DFT results

crystal & space group & case & method & remark & result & lab value \\
\hline
tetragonal ZrBaN$_{2}$ & #122 & - & hybrid DFT (HSE06) & - & computed smallest direct gap 3.156 eV & ZrBaN2 (P4/nmm): smallest direct gap 1.99 eV (298 K, diffuse reflectance) \\
rhombohedral MgSiO$_{3}$ (magnesium metasilicate) & #155 & - & DFT (r2SCAN) & - & volume 8.6 Å³ per atom & MgSiO3 (Pbca): volume 10.42 Å³/atom (diffraction) \\
tetragonal Ga$_{3}$Ni$_{2}$Co & #123 & at 2 GPa & OFR2 & - & density of states within about 0.2 eV of the Fermi level 0.510 states/eV per atom & - \\
triclinic ordered Al$_{0.75}$Ga$_{0.25}$O & #1 & ε_[001] = +1.2%, uniaxial & DFT (r2SCAN) & - & longest distance from Ga to its first shell of neighbours 1.945 Å; mean transverse strain -0.393 % & - \\
trigonal Mo$_{2}$WTa$_{2}$C$_{5}$ & #156 & - & PET-OMat-S (machine-learned potential) & - & formation energy -0.23 eV per atom & - \\
tetragonal Ag$_{2}$MgSiS$_{4}$ & #121 & at 2 GPa & DFT (r2SCAN) & without LO-TO splitting & highest zone-center phonon frequency 519 cm⁻¹ & - \\
orthorhombic VCu$_{2}$RbS$_{4}$ & #40 & under +2.25% shear between [100] and [010] & r2SCAN-L & - & computed band gap 1.21 eV & unstrained VCu2RbS4 (Ama2): band gap 1.45 eV (optical measurement) \\
tetragonal ZnHg$_{2}$Be$_{2}$S$_{5}$ & #119 & ε_[110] = -3.6%, uniaxial & DFT-PBEsol & without LO-TO splitting & highest zone-center phonon frequency 575 cm⁻¹ & - \\
cubic ZnCoRuTa & #216 & - & SevenNet-l3i5 (machine-learned potential) & - & shear modulus (Hill average) 50.50 GPa; Young's modulus (Hill average) 141.6 GPa; elastic constant C11 271.6 GPa; elastic constant C12 223.6 GPa; elastic constant C44 82.71 GPa; Poisson's ratio (Hill average) 0.402 & - \\
tetragonal GaZn$_{2}$Ti$_{3}$ & #123 & - & PET-OMat-S (machine-learned potential) & - & bulk modulus 107 GPa & - \\
tetragonal Zr$_{2}$CuSb$_{3}$ & #115 & - & DFT-PBEsol & - & density of states within about 0.2 eV of the Fermi level 0.588 states/eV per atom & - \\
TaTiCo4Al4 & Cmmm & - & DFT (LDA) & doubtful: it includes the strain energy of another functional's geometry & energy of mixing from TiCo2Al2 and TaCo2Al2 in the I4/mmm structure -6.419 meV/atom & - \\
SrScPO & Pmc21 & - & DFT (r2SCAN) & - & formation energy -2.34 eV per atom & - \\
trigonal MnTeF & #156 & - & hybrid DFT (HSE06) & not the ground state & density of states within about 0.2 eV of the Fermi level 0.176 states/eV per atom; spin polarisation near the Fermi level 4.89 %; largest spin moment on one atom 4.336 μB & - \\
La2InGe & Amm2 & - & HSE03+SOC & - & density of states within about 0.2 eV of the Fermi level 0.863 states/eV per atom; mean Fermi velocity 2.615 10⁵ m/s & - \\
Sc2SbAsO6 & R3m & - & DFT-PBEsol & - & elastic Debye temperature 370.6 K & - \\